## Cd4STe3 (space group R3m)
r²SCAN results
lowest optical phonon at the zone centre (negative if imaginary): 23.87 cm⁻¹
mean lattice thermal conductivity at 300 K: 3.492 W/(m K)
lattice thermal conductivity across the c axis at 300 K: 3.645 W/(m K)
mean lattice thermal conductivity at 300 K with a single isotope of each element: 3.529 W/(m K)

## PdTa2 (space group I4/mcm), on the lattice of Ta2Ni
HSE12 results
calculated band gap: 0.00 eV

## LiPd2Sn (space group Fm-3m)
RPA@r²SCAN results
formation energy: -0.68 eV/atom

## Sc2YN3 (space group Immm)
GGA-PBEsol results
formation energy: -1.97 eV/atom

## Se2TaTe2W (space group P3m1)
r²SCAN+rVV10 results
density of states within about 0.2 eV of the Fermi level: 0.475 states/eV per atom

## GaGd3O6 (space group Cm)
SevenNet-0 (machine-learned potential) results
volume: 15.7 Å³/atom
expt.: GaGd3O6 (Cmc21): volume = 13.89 Å³/atom (diffraction)

## high-pressure clinoenstatite (magnesium metasilicate), at 4 GPa
HSE06 results
lattice constant a: 9.300 Å
lattice constant b: 8.732 Å
lattice constant c: 4.951 Å
density: 3.392 g/cm³
mean distance to the nearest neighbour: 1.689 Å
shortest distance from Mg to its first shell of neighbours: 1.989 Å
expt.: MgSiO3 (high clinoenstatite (triclinic)) at ambient pressure: density = 3.075 g/cm³ (298 K)

## CaMgSn (space group P63mc)
PET-OMAD-S (machine-learned potential) results
shear modulus (Hill average): 29.59 GPa
Young's modulus (Hill average): 70.79 GPa
elastic constant C11: 86.90 GPa
elastic constant C12: 32.43 GPa
elastic constant C13: 16.15 GPa
elastic constant C33: 58.23 GPa

## Ca3Rh6SrZn2 (space group R3m)
PET-OMat-S (machine-learned potential) results
volume: 18.6 Å³/atom

## CdPb3Te4 (space group Pmmm), +2% biaxial strain in the (001) plane, other dimensions held
HISS+SOC results
remark: doubtful: the gap is so narrow that the bands may be crossed or inverted
calculated band gap: 0.04 eV

## NbSi4Ti3 (space group Pmm2)
GGA-PBEsol results
volume: 14.8 Å³/atom

## Hg3S2Te (space group P63mc)
PET-OMAD-S (machine-learned potential) results
remark: without LO-TO splitting
highest zone-center phonon frequency: 273 cm-1

## AgAl2Ti (space group P4/mmm)
LDA results
density of states within about 0.2 eV of the Fermi level: 0.549 states/eV per atom
mean Fermi velocity: 3.797 10⁵ m/s

## AsGa2In2P3 (space group Cmm2)
MS1 results
calculated band gap: 0.95 eV

## gahnite (zinc aluminate)
r²SCAN+D4 results
mean electronic relative permittivity: 3.216
long-wavelength refractive index (mean over directions): 1.793
birefringence (extraordinary less ordinary index): 0.000
expt.: refractive index = 1.78 (gahnite, at 589 nm)

## I4KRb2Tl (space group P2/m)
LDA results
formation energy: -1.52 eV/atom